Calculated properties

## Be3ZnTe4 (I-42m)
r2SCAN+rVV10 results
bulk modulus B0: 59 GPa

## Ga4InMg2 (Imm2)
r²SCAN results
bulk modulus B0: 57 GPa

## ZnCdHg2SeS3 (P1)
r2SCAN+rVV10 results
bulk modulus B0: 64 GPa

## CuLiO2 (I4_1/amd)
r2SCAN+U results
bulk modulus B0: 95 GPa

## tungsten disilicide (P6_3/mmc)
r2SCAN+D4 results
bulk modulus B0: 187 GPa
lab value: WSi2 (I4/mmm): bulk modulus = 222 GPa

## Cu3AgNa2O6 (P-1)
r2SCAN+U results
bulk modulus B0: 84 GPa

## In2NaS3 (Immm)
r2SCAN+rVV10 results
bulk modulus B0: 64 GPa

## ZrBa4O6 (R-3c)
r²SCAN results
bulk modulus B0: 83 GPa

## Ba4Bi2Cd2O12 (P1)
r²SCAN results
bulk modulus B0: 90 GPa

## AlSc4O3 (P6_3/mmc)
r²SCAN results
bulk modulus B0: 140 GPa

## pyrochlore samarium zirconate
r²SCAN results
bulk modulus B0: 178 GPa
lab value: bulk modulus = 173 GPa (ultrasonic pulse-echo)

## KVO3 (C2/c)
r2SCAN+rVV10 results
bulk modulus B0: 27 GPa
lab value: KVO3 (Pbcm): bulk modulus = 84.7 GPa (single crystal, isothermal, linear P-V fit, single-crystal XRD)

## CaTaS3 (Pnma)
r²SCAN results
bulk modulus B0: 70 GPa

## glaserite-type Mo2NaK3O8 (P-3m1)
r2SCAN+rVV10 results
bulk modulus B0: 35 GPa

## Sn7Bi4Te13 (P-1)
r2SCAN+rVV10 results
bulk modulus B0: 34 GPa

## h-yttrium indium oxide
r²SCAN results
bulk modulus B0: 158 GPa

## WUO6 (P2_1)
r2SCAN+U results
bulk modulus B0: 49 GPa

## Ba3Zn2Ga4 (Cmmm)
r²SCAN results
bulk modulus B0: 38 GPa

## Ge2Te3 (P-31m)
r²SCAN results
bulk modulus B0: 22 GPa

## CuCsO (Cmce)
r2SCAN+U results
bulk modulus B0: 27 GPa

## Sc6SbS4 (Cmcm)
r²SCAN results
bulk modulus B0: 92 GPa

## Zr3Ti2NbO (Fd-3m)
r²SCAN results
bulk modulus B0: 138 GPa

## Mg2W3O8 (P63mc)
r2SCAN+U results
bulk modulus B0: 185 GPa

## VMg4O5 (R-3m)
r2SCAN+U results
bulk modulus B0: 170 GPa